First-principles data

Mg3S2Te (Immm) by B3PW91 -> computed lowest direct band-gap energy E_dir 2.116 eV
GePt4Si2SnZr4 (Pm), uniaxial strain ε = +2.4% along [001] by rVV10 -> computed lowest direct band-gap energy E_dir 1.102 eV
Cd7Se5Te2 (R3m) by HSE -> computed lowest direct band-gap energy E_dir 0.962 eV
Ca2MgS3 (P-3m1) by r²SCAN -> computed lowest direct band-gap energy E_dir 3.820 eV
C4Cl3CoO4Pb (R3) by r²SCAN+rVV10+SOC -> computed lowest direct band-gap energy E_dir 2.162 eV
C2N2Se3 (Pnma) by MN15-L -> computed lowest direct band-gap energy E_dir 2.655 eV
Al4AsPSb2 (Cm), uniaxial strain ε = -1.5% along [001] by RS-DDH -> computed lowest direct band-gap energy E_dir 1.610 eV
ordered GaP0.875Sb0.125 (I-42m), (001)-plane biaxial strain: -1.6% by HSE -> computed lowest direct band-gap energy E_dir 1.947 eV
scheelite-type O4VY (I4_1/a), under 6 GPa pressure by HSE -> computed lowest direct band-gap energy E_dir 4.516 eV; vs measured: O4VY (I41/amd) at ambient pressure: optical gap 3.7 eV (powder, 295 K, inflection point of the photoluminescence excitation edge)
ordered Hg0.4Zn0.6S (R3m), uniaxial strain ε = -3% along [1-100] by mBEEF -> computed lowest direct band-gap energy E_dir 1.062 eV
BaYNaSe3 (Cmcm) by HSE -> computed lowest direct band-gap energy E_dir 2.617 eV
MgPbSeTe (P2/m) by HSE -> computed lowest direct band-gap energy E_dir 0.873 eV
C18H18Br2N2O2 (P-1), under 2 GPa pressure by sX-LDA -> computed lowest direct band-gap energy E_dir 3.889 eV, hole effective mass (harmonic mean over directions) 1.978 m₀
famatinite-type In3GaAs4 (I-42m), +1.5% uniaxial strain along [001] by HSE -> computed lowest direct band-gap energy E_dir 0.481 eV; vs measured: unstrained In3GaAs4 (alloy, F-43m): band gap 0.57 eV (13 K, photoluminescence)
CO2 (P4_2/mnm), under 2 GPa pressure by HSE06+D3 -> computed lowest direct band-gap energy E_dir 9.039 eV
C13H10N4Se5 (C2) by r²SCAN+rVV10 (remark: doubtful: the cells may differ in a second way, such as a distortion that only some of them made, so their differences needn't come from the stated change) -> computed lowest direct band-gap energy E_dir 0.914 eV
As2BiScSe2Te4 (Pm) by MVS -> computed lowest direct band-gap energy E_dir 0.643 eV
pyrochlore Bi2O7Sn2, (110)-plane biaxial strain: -1% by r²SCAN+D3(BJ) -> computed lowest direct band-gap energy E_dir 3.460 eV
Ba2O6ScTa (P4/mmm), uniaxial strain ε = -1.5% along [001] by PBE0 -> computed lowest direct band-gap energy E_dir 3.213 eV; vs measured: unstrained Ba2O6ScTa (Fm-3m): band gap 4.66 eV (powder, diffuse reflectance)
Hg3S6Te2Zn5 (P3m1), uniaxial strain ε = +1% along [0001] by HSE -> computed lowest direct band-gap energy E_dir 0.534 eV, energy difference ΔE with respect to the unstrained lattice 0.700 meV atom⁻¹, uniaxial tensile stress (negative in compression) 0.938 GPa
CdO2Sn (Pmm2) by HISS -> computed lowest direct band-gap energy E_dir 1.501 eV, hole effective mass (harmonic mean over directions) 0.514 m₀
Nb2MoO8 (Cmm2) by HSE -> computed lowest direct band-gap energy E_dir 2.929 eV, hole effective mass (harmonic mean over directions) 2.136 m₀
Sr2AlNbO6 (Fm-3m), -1.5% biaxial strain in the (001) plane by M06-2X -> computed lowest direct band-gap energy E_dir 7.940 eV
Mg2Cd2S3Se (R3m) by B3LYP -> computed lowest direct band-gap energy E_dir 2.628 eV